DFT results

Calculations on Ga5InN6 [No. 8] with r²SCAN yield a Ga-site bond length averaged over the 4 nearest neighbours of 1.965 angstrom.
With r²SCAN, we obtain for InAl2GaO6 [No. 8] (ε_biax = +2% in the (001) plane) a calculated electronic band gap of 2.6 eV.
With PW91, we obtain for In [No. 221] a V/N of 30 Å³ per atom. Experimentally, In (I4/mmm) has a volume of 26.14 Å³/atom (diffraction).
With r2SCAN+rVV10+SOC, we obtain for ZnPbS2 [No. 187] a calculated minimum vertical band gap of 0.766 eV.